Calculated properties

| crystal | symmetry | system | lab value | theory | remark | result |
|---|---|---|---|---|---|---|
| 2H-S₂Ta | - | - | plasma energy = 2.98 eV (single crystal, in the basal plane, in-plane reflectivity) | PBE+D3(BJ) | doubtful | ħω_p,c 1.470 eV; product of resistivity and electron mean free path along the c direction 71.74 10⁻¹⁶ Ω m² |
| GaGeScTe₄ | No. 22 | with the lattice vectors of ScGeSbTe₄ | - | BLYP | - | average DOS within approximately ±0.2 eV of the Fermi level 0.623 states/eV per atom |
| CoPd | No. 166 | uniaxially strained by -1% along [0001] | - | MACE-MPA-0 (machine-learned potential) | - | energy relative to the unstrained structure 1.319 meV per atom; applied uniaxial stress (σ > 0 for tension) -3.139 GPa |
| MoO₉TeW | No. 156 | - | - | GGA-PBE | - | effective mass of electrons 0.54 m₀ |